According to HSE, a (101)-oriented surface of CuAl2Se4 in I-42m, #121 (19.1 Å thick layer) has a theoretical Eg of 0.00 eV.
At the LDA level, Al substituting for Ni (site 1 of 4) in Fe2PtNi2 in P4mm (12.5% Al) shows a density of electronic states g(E) within roughly 0.4 eV on either side of the Fermi level of 1.043 states/eV per atom, a spin polarization near the Fermi level of -34.51 %, a total spin moment per cell of 25.27 Bohr magnetons and a largest local spin magnetic moment μ_spin of 2.608 Bohr magnetons.
At the PBEsol+D3(BJ) level, CsHg2TlTe4 in I222, #23 (remark: doubtful: it relaxed to a cell whose proportions differ from the given one's by over 8%) shows a mean atomic volume of 35.4 Å³/atom.
According to r²SCAN, Ag12SnSb3 in Fmm2 (remark: doubtful: the k-mesh, or the interpolation on it, may be too coarse) has a lattice constant a of 9.648 Å, a lattice constant b of 12.13 Å and a unit-cell parameter c of 10.55 Å.
At the HSE level, a (100)-oriented surface of Cd4HgTe5 in I-4m2, #119 (9.2 Å thick layer) shows a theoretical minimum direct band gap of 1.889 eV. Experiment gives bulk Cd4HgTe5 (alloy, F-43m) a band gap of 1.05 eV (300 K, optical transmission).
At the SevenNet-l3i5 (machine-learned potential) level, substitutional Ca on the Mg site (CaMg) in MgZn2O3 in C222_1, #20 (substituted fraction x = 1/8) shows a substitution energy of -0.10 eV.
At the HSE level, a neutral Ir vacancy (VIr) (site 1 of 3) in K3Ir2O6 in R-3, #148 (supercell size: 44 atoms, reference: pure elements) (remark: doubtful: it includes the strain energy of another functional's geometry) shows a defect formation energy of 1.12 eV.
According to r²SCAN, Ta2Rh3 in Fdd2, #43 has a ΔHf of -0.51 eV atom⁻¹.
According to HSE, a (11-20)-oriented surface of KMnSbI6 in P312, #149 (3.8 Å thick layer) has a net magnetic moment μ of 0.56 Bohr magnetons per atom.
At the SevenNet-l3i5 (machine-learned potential) level, the neutral O self-interstitial (O_{i}) in CdZnIn4O8 in C2/m, #12 (supercell size: 28 atoms, reference: pure elements) shows a defect formation energy of 1.50 eV.
According to LAK, the neutral Al self-interstitial (Al_{i}) in Ir2Al3 in P-3m1, #164 (Al-rich limit, 45-atom supercell) (remark: doubtful: it includes the strain energy of another functional's geometry) has a defect formation energy of -1.20 eV.
At the AM05 level, substitutional Ag on the Au site (AgAu) (site 2 of 3) in Sr2Au4ZnAl3 in P-4m2, #115 (5% Ag-doped) shows a density of electronic states g(E) within roughly 0.4 eV on either side of the Fermi level of 0.481 states/eV per atom.